First-principles data

| Compound | Space group | System | measured | Functional | Remark | Largest spin moment on one atom [μB] |
|---|---|---|---|---|---|---|
| La2FeAlO6 | C2/m, No. 12 | - | - | DFT-PBE | - | 3.804 |
| bixbyite Mn2O3 | Ia-3, No. 206 | - | Mn2O3 (Pbca): ordered moment = 3.1 μB (for Mn, 2 K, neutron powder diffraction) | DFT-PBEsol | - | 3.277 |
| Hf2TiVO8 | Cmm2, No. 35 | - | - | DFT-PBE | - | 0.912 |
| LiMnF3 | R-3, No. 148 | - | - | DFT-r2SCAN | - | 4.596 |
| La2TiNiO6 | P4/mmm, No. 123 | - | La2TiNiO6 (P21/c): ordered moment = 2.05 μB (for Ni, 1.5 K, neutron powder diffraction) | DFT-PBEsol | doubtful | 0.482 |
| Ta3Co3C | Fd-3m, No. 227 | - | - | DFT-PBE | - | 0.910 |
| Ni4TiGeO8 | F-43m | +2.25% biaxial strain in the (111) plane | - | DFT-PBE | - | 1.574 |
| FeC2N2S2 | P-1 | - | FeC2N2S2 (C2/m): ordered moment = 4.95 μB (for Fe, 10 K, neutron powder diffraction) | rVV10 | - | 1.572 |